Computed values

Compound & Symmetry & System & Functional & Remark & Formation energy [eV per atom] & lab value \\
\hline
tetragonal LaVO4 & I41/amd & - & PBEsol & - & -3.12 & - \\
Li$_2$Lu$_2$Pd$_2$SiGe & #160 & periodic 1/1 multilayer & r2SCAN & - & -0.75 & - \\
CuInSeS & P-4 & 2 + 2 superlattice & AM05 & - & -0.41 & - \\
Ca$_2$LiCdGa$_6$ & #115 & periodic 2/2 multilayer & PET-MAD-S 1.6 (machine-learned potential) & - & -0.43 & - \\
ordered InSe$_{0.5}$S$_{0.5}$ & #123 & periodic 1/1 multilayer & MACE-MPA-0 (machine-learned potential) & - & -0.41 & - \\
In$_4$HgSeTe$_2$ & #10 & - & LDA & doubtful: it includes the strain energy of another functional's geometry & -0.27 & - \\
Mo2RhCo & P4/mmm & - & PBEsol & - & -0.09 & - \\
ordered Ba$_{0.5}$Sr$_{0.5}$O$_2$ & #12 & periodic 1/1 multilayer & PBEsol & - & -1.97 & - \\
Ti$_2$ZnCdMg$_4$ & #123 & periodic 2/2 multilayer & SevenNet-0 (machine-learned potential) & - & 0.07 & - \\
rock-salt SnTe & Fm-3m & - & SCAN & doubtful: it includes the strain energy of another functional's geometry & -0.20 & formation enthalpy = -60.6 kJ/mol (give or take 0.043, at 298 K, by mass spectrometry of the vapour) \\
ZrTiGe & #129 & - & r2SCAN & - & -0.82 & - \\
VFe & Pm-3m & - & LDA & doubtful: it includes the strain energy of another functional's geometry & -0.20 & - \\
ZrRu2SiGe & P4/mmm & 1 + 1 superlattice & PET-OMAD-S (machine-learned potential) & - & -0.64 & - \\
Sc6AsPS4 & Pmmn & 2 + 2 superlattice & r2SCAN & - & -1.99 & - \\
AuInGeS$_4$ & #82 & - & MS0 & doubtful: it includes the strain energy of another functional's geometry & -0.31 & - \\
PtRhIn$_4$ & #123 & periodic 1/1 multilayer & MACE-MPA-0 (machine-learned potential) & - & -0.40 & - \\